In₂GaAl₃N₆ (Cm) was studied in PET-OMat-S (machine-learned potential) (remark: without LO-TO splitting), where its highest zone-center phonon frequency equals 734 cm-1.
pyrite platinum diphosphide was studied in GGA-PBEsol (remark: without LO-TO splitting), where its highest zone-center phonon frequency equals 494 cm-1.
Within GGA-PBE, Li₂TaSbO₆ (R-3) (remark: without LO-TO splitting) is found to have a highest zone-center phonon frequency of 823 cm-1.
Within SevenNet-l3i5 (machine-learned potential), L12 Pd₃Fe (remark: without LO-TO splitting) is found to have a highest zone-center phonon frequency of 214 cm-1.
Li₆O₂ClBr (P4/mmm) was studied in GGA-PBEsol (remark: without LO-TO splitting), where its highest zone-center phonon frequency equals 566 cm-1.
TiSiC₂ (P3m1) was studied in MACE-MPA-0 (machine-learned potential) (remark: without LO-TO splitting), where its highest zone-center phonon frequency equals 696 cm-1.
CsMgCl3 (R-3m) was studied in MACE-MPA-0 (machine-learned potential) (remark: without LO-TO splitting), where its highest zone-center phonon frequency equals 322 cm-1.
delta′-niobium nitride (P6₃/mmc) (+1.6% (0001) biaxial strain, out-of-plane dimension fixed) was studied in MACE-MPA-0 (machine-learned potential) (remark: without LO-TO splitting), where its highest zone-center phonon frequency equals 601 cm-1.
ordered W₀.₅Mo₀.₅N (P6₃/mmc) (+1.5% isotropic strain within the (0001) plane) was studied in r²SCAN (remark: without LO-TO splitting), where its highest zone-center phonon frequency equals 556 cm-1.
α-silicon nitride was studied in PET-OMat-S (machine-learned potential) (remark: without LO-TO splitting), where its highest zone-center phonon frequency equals 998 cm-1. Experimentally, it has a highest zone-centre phonon of 1034 cm⁻¹ (powder, Raman spectroscopy at room temperature).
Within MACE-MPA-0 (machine-learned potential), Al₈P₃NAs₄ (R3m) (remark: without LO-TO splitting) is found to have a highest zone-center phonon frequency of 450 cm-1.
Within GGA-PBEsol, monoclinic HfO2 (P21/c) (remark: without LO-TO splitting) is found to have a highest zone-center phonon frequency of 768 cm-1. In experiments on it, the highest zone-centre phonon is 773 cm⁻¹ (Raman scattering).
TaCoAl₂ (I-4m2) was studied in MACE-MPA-0 (machine-learned potential) (remark: without LO-TO splitting), where its highest zone-center phonon frequency equals 360 cm-1.
ordered Ta₀.₅Nb₀.₅Bi (Imm2) was studied in LDA (remark: without LO-TO splitting), where its highest zone-center phonon frequency equals 217 cm-1.
Within GFN1-xTB (tight binding), ordered Sn₀.₁₂₅Si₀.₃₇₅Ge₀.₅ (P-43m) (remark: without LO-TO splitting) is found to have a highest zone-center phonon frequency of 334 cm-1.
Within PET-OMAD-S (machine-learned potential), La2Ag4ZnPb (R-3m) (remark: without LO-TO splitting) is found to have a highest zone-center phonon frequency of 158 cm-1.
CdZnF4 (Cmmm) (-3% uniaxial strain along [100], other dimensions held) was studied in GGA-PBEsol (remark: without LO-TO splitting), where its highest zone-center phonon frequency equals 516 cm-1.
Within SevenNet-l3i5 (machine-learned potential), In₂GaPAs₂ (P3m1) (+1% uniaxial strain parallel to [0001]) (remark: without LO-TO splitting) is found to have a highest zone-center phonon frequency of 326 cm-1.
RuCoTiSi₆ (I4mm) was studied in PET-OMat-S (machine-learned potential) (remark: without LO-TO splitting), where its highest zone-center phonon frequency equals 404 cm-1.
Within PET-OMAD-S (machine-learned potential), Ta2O5 (Cmmm) (-3% uniaxial strain along [100]) (remark: without LO-TO splitting) is found to have a highest zone-center phonon frequency of 840 cm-1.
Zr2SnHfO8 (I-42m) was studied in MACE-MPA-0 (machine-learned potential) (remark: without LO-TO splitting), where its highest zone-center phonon frequency equals 696 cm-1.
Within PET-OMat-S (machine-learned potential), Pt₂CoNiAl₄ (P4/mmm) (remark: without LO-TO splitting) is found to have a highest zone-center phonon frequency of 427 cm-1.
Within PET-OMAD-S (machine-learned potential), germanium (remark: without LO-TO splitting) is found to have a highest zone-center phonon frequency of 284 cm-1. Experimentally, it has a highest zone-centre phonon of 301 cm⁻¹ (Raman spectroscopy).
Within GGA-PBEsol, ordered Si₂.₅Ge₀.₅C₂ (P3m1) (remark: without LO-TO splitting) is found to have a highest zone-center phonon frequency of 888 cm-1.
Within SevenNet-l3i5 (machine-learned potential), AlInGa2O6 (Cm) (remark: without LO-TO splitting) is found to have a highest zone-center phonon frequency of 730 cm-1.
AuCuSn₂ (Pmma) was studied in SevenNet-0 (machine-learned potential) (remark: without LO-TO splitting), where its highest zone-center phonon frequency equals 164 cm-1.
Within PET-OMAD-S (machine-learned potential), Pb₃C₂Ge (P3m1) (remark: without LO-TO splitting) is found to have a highest zone-center phonon frequency of 476 cm-1.
Within PET-MAD-S 1.6 (machine-learned potential), NbMoCSi (R3m) (remark: without LO-TO splitting) is found to have a highest zone-center phonon frequency of 625 cm-1.
Within GGA-PBE, GaAlAsSb (R3m) (+1% isotropic strain within the (0001) plane) (remark: without LO-TO splitting) is found to have a highest zone-center phonon frequency of 339 cm-1.
RbPb₂PBr₂ (P-6m2) (+2% isotropic strain within the (0001) plane) was studied in RPBE (remark: without LO-TO splitting), where its highest zone-center phonon frequency equals 182 cm-1.
MnSnTa₂O₈ (C2/m) was studied in PET-OMat-S (machine-learned potential) (remark: without LO-TO splitting), where its highest zone-center phonon frequency equals 899 cm-1.
A sheet of BiSbTe3 (+1.5% biaxial strain in its plane) was studied in SevenNet-0 (machine-learned potential) (remark: without LO-TO splitting), where its highest zone-center phonon frequency equals 153 cm-1.